Computed values

formula & space group & method & volume [Å³/atom] & measured \\
\hline
InS & C2/m & PET-MAD-S 1.6+D3(BJ) (machine-learned potential) & 22.8 & InS (Pnnm): volume = 23.29 Å³/atom (diffraction) \\
barium iridium phosphide (BaIr₂P₂) & I4/mmm & revPBE & 20.5 & volume = 19.58 Å³/atom (diffraction) \\